First-principles data

formula; symmetry; system; experiment; method; calculated smallest direct gap [eV]
Li2ZnSnSe4; I-4, no. 82; +1% biaxial strain in the (001) plane; unstrained Li2ZnSnSe4 (Pc): band gap 2.0 eV (powder, diffuse reflectance); optB88-vdW; 1.297
tetragonal PbTiO3; -; +1% biaxial strain in the (001) plane; -; GW (G0W0@LDA); 4.526
Rb2Se3; Cmc21; -1.5% uniaxial strain along [010]; -; GLLB-SC; 1.672
1T-SnSe2; P-3m1; +3% uniaxial strain along [1-100], other dimensions held; unstrained SnSe2 (CdI2 type (C6), P-3m1): smallest direct gap 1.62 eV (direct transition, optical absorption); GW (G0W0@PBE); 1.007